DFT results

Formula, Space group, experiment, Functional, Result
tetragonal SrTiO3, "I4/mcm, no. 140", "SrTiO3 (Pm-3m): electronic permittivity 5.8 (powder, infrared reflectivity fit), refractive index 2.49 (average index, visible)", r²SCAN, mean electronic dielectric constant ε∞ 5.652; orientationally averaged refractive index in the long-wavelength limit 2.377
B1 LiBr, -, "electronic permittivity 3.16 (293 K), refractive index 1.784 (at 589.3 nm)", PBE, mean electronic dielectric constant ε∞ 3.419; orientationally averaged refractive index in the long-wavelength limit 1.849; birefringence n∥ − n⊥ relative to the optic axis 0.000